DFT results

When lutetium orthotantalate (I$\bar{4}$m2) is calculated with PBEsol, the elastic stiffness constant C$_{13}$ is 128.5 GPa, the elastic stiffness constant C$_{33}$ is 204.5 GPa, the elastic stiffness constant C$_{44}$ is 20.09 GPa, the VRH Poisson's ratio is 0.384, the longitudinal acoustic velocity (polycrystalline average) is 5.367 km/s and the transverse acoustic velocity v$_{T}$ in polycrystalline form is 2.325 km/s.

We ran SevenNet-0 (machine-learned potential) on ordered Ga$_{0.5}$Al$_{1.5}$Se$_{3}$ (Cm) and found that its enthalpy of formation is -0.72 eV atom⁻¹.

When Ca$_{3}$PbF$_{8}$ (Cmmm) ((001) in-plane biaxial strain of +3%, no out-of-plane cell relaxation) is calculated with PBEsol, the elastic strain energy is 14.61 meV per atom and the average in-plane normal stress (+ tensile, − compressive) is 5.040 GPa.

When W$_{2}$TiRuO$_{8}$ (P2/m) is calculated with PBEsol, the near-Fermi-level density of states (DOS, window half-width ≈ 0.4 eV) is 0.437 states/eV per atom.

When beta-trisilicon tetranitride is calculated with LDA, the computed lowest direct bandgap is 4.351 eV. Measurements on Si3N4 (cubic spinel, Fd-3m) find a band gap of 4.8 eV (powder, soft X-ray absorption and emission spectroscopy).

When Nb3RuCN2 (I4mm) is calculated with LAK, the near-Fermi-level density of states (DOS, window half-width ≈ 0.2 eV) is 0.521 states/eV per atom.

We ran PBEsol on PtAu (Fd$\bar{3}$m) and found that its volumetric mass density is 20.32 g/cm^3, its mean distance to the closest neighbouring atom is 2.830 Å and its cell parameter a is 8.003 Å.

We ran LDA on Mo$_{3}$NbS$_{8}$ (Pmm2) and found that its near-Fermi-level density of states (DOS, window half-width ≈ 0.4 eV) is 0.241 states/eV per atom.